Relaxed structures from a DFT study of Ta on Hf's site in HfS2 (P-3m1)

They can include metastable forms and reference structures, such as a clean host or a free molecule. Learned potentials proposed many of the starting structures, and made any amorphous part.

A periodic cell (Hf17S36Ta, net moment 1 μB), relaxed in DD-RSH-CAM:
54
Lattice="10.8913 0 0 5.4457 9.4321 0 0 0 11.7602" pbc="T T T"
Ta 0.005 0.001 0.003
Hf 5.45 3.12 0.002
Hf 3.638 6.295 0.033
Hf 7.268 6.303 0.032
Hf 10.898 6.311 0
Hf 9.028 9.431 0.002
S 10.898 2.016 1.406
S 3.614 2.097 1.43
S 7.288 2.093 1.429
S 5.45 5.235 1.441
S 9.085 5.225 1.427
S 12.705 5.227 1.428
S 7.212 8.398 1.447
S 10.896 8.394 1.413
S 14.58 8.398 1.442
S 1.816 1.049 4.444
S 9.079 1.05 4.444
S 5.447 1.052 4.45
S 3.633 4.192 4.446
S 7.262 4.192 4.445
S 10.893 4.19 4.438
S 5.448 7.335 4.448
S 9.075 7.335 4.446
S 12.712 7.335 4.446
Hf 0.002 0 5.88
Hf 3.631 0 5.88
Hf 7.264 0 5.88
Hf 5.448 3.149 5.884
Hf 9.079 3.147 5.878
Hf 12.706 3.146 5.878
Hf 3.634 6.286 5.882
Hf 7.261 6.285 5.882
Hf 10.893 6.284 5.875
S 3.63 2.097 7.314
S 7.266 2.097 7.314
S 10.893 2.097 7.312
S 5.448 5.242 7.322
S 9.079 5.24 7.315
S 12.708 5.24 7.314
S 7.261 8.382 7.315
S 10.893 8.38 7.31
S 14.525 8.383 7.316
S 1.767 1.032 10.319
S 5.45 1.036 10.348
S 9.136 1.034 10.316
S 3.641 4.203 10.332
S 7.262 4.208 10.334
S 10.897 4.199 10.316
S 9.062 7.338 10.328
S 12.73 7.333 10.328
S 5.448 7.415 10.355
Hf 1.816 3.138 11.725
Hf 9.08 3.134 11.726
Hf 12.765 9.429 11.758

A periodic cell (Hf17S36Ta, charge -1), relaxed in DD-RSH-CAM:
54
Lattice="10.8913 0 0 5.4457 9.4321 0 0 0 11.7602" pbc="T T T"
Ta 0.005 0.001 0.002
Hf 7.266 6.295 0.005
Hf 10.901 6.298 0.007
Hf 14.526 6.322 0.016
Hf 12.752 9.422 0.005
S 10.867 2.022 1.409
S 7.267 2.092 1.448
S 5.444 5.237 1.448
S 9.086 5.238 1.432
S 12.713 5.226 1.431
S 7.188 8.384 1.418
S 10.894 8.387 1.428
S 3.619 2.087 1.452
S 14.583 8.412 1.475
S 1.817 1.047 4.444
S 9.076 1.048 4.446
S 5.449 1.056 4.447
S 3.636 4.194 4.448
S 7.258 4.188 4.447
S 10.892 4.188 4.439
S 5.448 7.333 4.449
S 9.075 7.337 4.444
S 12.714 7.339 4.446
Hf 0 0.001 5.88
Hf 3.635 0.003 5.882
Hf 7.259 0.002 5.878
Hf 1.818 3.144 5.876
Hf 5.446 3.146 5.889
Hf 9.075 3.144 5.879
Hf 3.633 6.286 5.884
Hf 7.261 6.284 5.881
Hf 10.894 6.287 5.872
S 3.628 2.095 7.317
S 7.262 2.096 7.319
S 10.892 2.1 7.31
S 5.447 5.242 7.324
S 9.08 5.242 7.311
S 12.705 5.237 7.311
S 7.263 8.384 7.312
S 10.892 8.379 7.312
S 14.521 8.385 7.315
S 1.759 1.019 10.282
S 5.452 1.047 10.332
S 9.161 1.049 10.343
S 3.634 4.206 10.33
S 7.259 4.193 10.328
S 10.903 4.196 10.311
S 9.079 7.343 10.31
S 12.725 7.345 10.311
S 5.48 7.413 10.352
Hf 1.822 3.11 11.742
Hf 3.595 0.013 11.753
Hf 5.443 3.133 11.755
Hf 9.082 3.139 11.754
